Computed values

[r²SCAN+U] Fe₂Ti₂O₇ (C2/m, No. 12): average volume per atom = 12.3 Å³ per atom
[r²SCAN+rVV10] Pb₂IClF₂ (P4/nmm, No. 129): average volume per atom = 23.2 Å³ per atom
[r²SCAN+rVV10] Pr₃Si₂S₈I (C2/c, No. 15): average volume per atom = 24.1 Å³ per atom; vs experimental value: volume 23.64 Å³/atom (diffraction)
[DFT-r2SCAN] Mg₃Fe₈Al (P3m1, No. 156): average volume per atom = 14.0 Å³ per atom
[DFT-r2SCAN] SmCo₂P₂ (I4/mmm, No. 139): average volume per atom = 14.3 Å³ per atom
[DFT-HSE06] CdSb₂S₄ (C2/m, No. 12): average volume per atom = 28.2 Å³ per atom
[r²SCAN+rVV10] Zn₃SeS₂ (Cc, No. 9): average volume per atom = 20.3 Å³ per atom
[DFT-r2SCAN] Fe₈C (I4/mmm, No. 139): average volume per atom = 11.1 Å³ per atom
[DFT-r2SCAN] ordered In₀.₅Ga₁.₅O₃ (Cm, No. 8): average volume per atom = 11.4 Å³ per atom
[DFT-r2SCAN] Pd₁₃Zn₃ (Amm2, No. 38): average volume per atom = 14.6 Å³ per atom
[DFT-r2SCAN] AcVO₃ (Pm3̄m, No. 221): average volume per atom = 12.4 Å³ per atom
[DFT-r2SCAN] V₁₀In₆C (P3̄1m, No. 162): average volume per atom = 16.9 Å³ per atom